DFT results

formula & symmetry & case & measured & method & remark & result \\
\hline
GeSi2O6 & C2 & nitrogen-for-oxygen substitution (NO) (site 1 of 3), 2.78% N substitution & - & HSE06@PBE & - & theoretical energy gap between occupied and unoccupied states 3.108 eV; M_tot per cell 1 Bohr magnetons; largest local spin magnetic moment μ_spin 0.297 Bohr magnetons \\
SnGe4Se2Te3 & Cm & - & - & PBEsol & - & a-axis lattice constant 7.292 Å; b 4.119 Å; c-axis length 16.96 Å; theoretical density 6.247 g/cm³; mean nearest-neighbour distance 2.755 Å; β angle of the conventional unit cell 97.52 degrees \\
Si4GeC3 & P-43m & neutral germanium interstitial (Ge_i), cell size N_atoms = 32 & - & LDA & - & mean density of states in a window of roughly ±0.4 eV centred on EF 0.101 states/eV per atom \\
2H-SnS2 & P-3m1 & 2D form, 1 layer thick & - & PBE+D3(BJ) & - & cleavage energy 0.32 J m⁻² \\
Ag5CuSn2 & Pm & gold-for-silver substitution (AuAg) (site 2 of 5), (001) biaxial strain ε∥ = +0.8% (ordered-cell indexing), 10% Au & - & PBEsol & - & mean density of states in a window of roughly ±0.4 eV centred on EF 0.265 states/eV per atom \\
NbWSeS3 & Cm & - & - & PBE+D3(BJ) & - & theoretical density 6.760 g/cm³; mean nearest-neighbour distance 2.437 Å; a-axis lattice constant 11.33 Å; b 6.525 Å; c-axis length 7.059 Å; β angle of the conventional unit cell 121.7 degrees \\
CdHgSSe & R3m & - & - & HSE06 & - & theoretical band gap 0.68 eV \\
Ta2Nb3WC6 & C2/m & - & - & PBE & - & mean density of states in a window of roughly ±0.4 eV centred on EF 0.359 states/eV per atom \\
Ta & Im-3m & - & - & PBE & - & mean density of states in a window of roughly ±0.4 eV centred on EF 1.312 states/eV per atom \\
In2GaP3 & Imm2 & tin-for-indium substitution (SnIn), 1-in-10 replacement & - & r²SCAN & - & a-axis lattice constant 4.069 Å; b 12.27 Å; c-axis length 5.774 Å; average bond length at the dopant site (4 nearest neighbors) 2.585 Å; volume change per atom 0.919 % \\
Ru & Fm-3m & (111) surface, 6.5 Å film & Ru (hcp, P63/mmc): work function 4.71 eV (298 K) & r²SCAN & - & WF 5.04 eV \\
wurtzite InN & - & - & a = 3.54, c = 5.705 Å (hexagonal) & LDA & - & a-axis lattice constant 3.503 Å; c-axis length 5.665 Å \\
TaGaAs & C2 & (001) surface, 18.0 Å film & - & PBEsol & - & mean density of states in a window of roughly ±0.2 eV centred on EF 0.512 states/eV per atom \\
Ba2ZrNbO6 & P4/mmm & neutral vacancy on the barium sublattice (VBa), 30 atoms per supercell, pure elements as reference & - & r²SCAN & - & E_form 3.02 eV \\
chalcopyrite-type ZnSiP2 (110) & - & film 5.7 angstroms in thickness & bulk ZnSiP2 (I-42d): band gap 2.13 eV (77 K, pseudodirect or indirect, weak, E perpendicular to c, possibly defect-related, absorption) & LDA & - & theoretical band gap 0.27 eV \\
wurtzite CdTe & P63mc & (10-10) surface, 15.9 Å film & CdTe (zinc blende, F-43m): electron affinity 4.28 eV (300 K) & PW91 & - & conduction band minimum below the vacuum level 4.19 eV \\
SnGeSi6 & P-42m & neutral Sn-on-Ge antisite, 32-atom cell, from the pure elements & - & PW91 & doubtful: it includes the strain energy of another functional's geometry & E_form 0.46 eV \\
SnPbS2 (110) & P4/mmm & film 8.7 angstroms in thickness & - & PBEsol & - & ionization energy 3.83 eV \\
W3Ti5Si6Ge2 & Pmm2 & - & - & LDA & - & mean density of states in a window of roughly ±0.4 eV centred on EF 0.524 states/eV per atom \\
Ta3Mo3Al2C4 & P3m1 & - & - & PBEsol & - & a-axis lattice constant 3.052 Å; c-axis length 18.73 Å \\
SnSiO4 & I-4 & (100) surface, 7.9 Å film & - & HSEsol & - & ionization energy 9.74 eV \\
Ga8Se7S & Cm & aluminum-for-gallium substitution (AlGa) (site 2 of 8), 1-in-16 replacement & - & PBE+D3(BJ) & - & a-axis lattice constant 32.33 Å; b 3.748 Å; c-axis length 6.490 Å; average bond length at the dopant site (4 nearest neighbors) 2.398 Å; volume change per atom 0.009 % \\
ZrTa3C4 (010) & P21/m & film 8.0 angstroms in thickness & - & r²SCAN & - & mean density of states in a window of roughly ±0.2 eV centred on EF 0.349 states/eV per atom \\
Mg3Zn5Te8 & Cm & - & - & r²SCAN+D3(BJ)-ATM & - & mean atomic volume 30.1 A^3/atom \\
rock-salt ZrN (001) & - & film 4.6 angstroms in thickness & ZrN (Fm-3m): work function 3.9 eV & r²SCAN+SOC & - & WF 2.59 eV \\
Co3Pt2Ni3 & Pmmm & - & - & r²SCAN & - & mean density of states in a window of roughly ±0.4 eV centred on EF 0.862 states/eV per atom; spin polarisation near the Fermi level -68.42 %; largest local spin magnetic moment μ_spin 2.106 Bohr magnetons \\
fluorite-type Al2Cu & - & - & - & PBE & - & a-axis lattice constant 5.786 Å \\
zinc-blende AlAs & - & antimony-for-arsenic substitution (SbAs), 1-in-16 replacement & undoped AlAs (F-43m): band gap 2.16 eV & HSE06@PBE & - & theoretical maximum gap around the Fermi energy 1.954 eV; theoretical energy gap between occupied and unoccupied states 1.954 eV \\
In6AlGaP8 & Pm & - & - & PBE+D4 & doubtful: it includes the strain energy of another functional's geometry & formation energy -0.23 eV atom⁻¹ \\
SrCuP & P63/mmc & neutral copper interstitial (Cu_i), 24 atoms per supercell, pure elements as reference & - & PET-OMat-S (machine-learned potential) & doubtful & E_form 2.36 eV \\
rock-salt CaS (001) & - & film 14.1 angstroms in thickness & - & PBEsol & - & conduction band minimum below the vacuum level 2.59 eV \\
stannite Cu2ZnSnSe4 & - & lead-for-copper substitution (PbCu), 1-in-8 replacement & - & MACE-MPA-0 (machine-learned potential) & - & substitution energy 0.75 eV \\